Computed values

| crystal | symmetry | system | method | remark | result | experiment |
|---|---|---|---|---|---|---|
| WMoS2Se2 | Cm, no. 8 | - | SCAN | - | computed smallest direct gap 1.610 eV | WMoS2Se2 (alloy, P63/mmc): optical gap 1.74 eV (nanostructure, UV-Vis absorbance) |
| In3Se2S | Cm, no. 8 | nanosheet, number of layers: 2 | optB88-vdW | doubtful | hole mass (harmonic mean over directions) 1.836 m_e | - |
| LaScTe | - | (100) film, about 9 Å thick (on the ordered crystal's own axes), with Ta for the outermost Sc | r2SCAN | - | density of states within about 0.2 eV of the Fermi level 0.858 states/eV per atom | - |
| HfNbCN | R3m, no. 160 | neutral C vacancy (V_C), 28-atom host supercell, chemical potentials taken from the elemental phases | MACE-MPA-0 (machine-learned potential) | - | defect formation energy 1.32 eV | - |
| SrGa2H2 | P-3m1, no. 164 | Ba at the Sr position (Ba_Sr), 1 of 8 replaced | PBE | - | substitution energy -0.14 eV | - |
| SnSiO4 | Cmmm | (010) surface, 12.9 Å film | PBEsol | - | electron affinity 5.82 eV | - |
| Li2CrF6 | P42/mnm, no. 136 | (100)-oriented surface, 4.6 Å slab | PBE+U | - | net moment 0.22 μB per atom | - |
| FeSi | - | (001)-cut slab, ca. 9 Å thick, outermost iron exchanged for nickel | PBE | - | work function 4.44 eV | - |
| Au | Fm-3m | (001) surface, 6.2 Å film | PBEsol | - | surface energy 1.20 J/m² | Au (Fm-3m): mean surface energy 1.35 J/m² (solid-vapor) |
| gray As | R-3m, no. 166 | nanosheet, number of layers: 2 | r2SCAN+D3(BJ) | - | cleavage energy 0.43 J/m² | - |
| B20 PtAl | P213 | (110) surface, 6.9 Å film | PBEsol | - | computed band gap 0.00 eV | bulk PtAl (P213): band gap 0 eV (a metal, no gap) |
| YLuO3 | P3m1, no. 156 | Ti at the Y position (Ti_Y), 1 of 6 replaced | PBE | - | substitution energy 2.64 eV | - |